Calculated properties

At the PET-MAD-S 1.6 (machine-learned potential) level, tetragonal Mg₂TeH₂ (I4/mmm, tetragonal) shows a formation enthalpy of -0.35 eV/atom.
According to MACE-MPA-0 (machine-learned potential), geikielite (MgTiO3) (R-3) has a formation enthalpy of -3.12 eV/atom. Experiment gives MgTiO3 (R-3) a formation enthalpy of -1572 kJ/mol (powder, 298 K, quoted from thermochemical tables).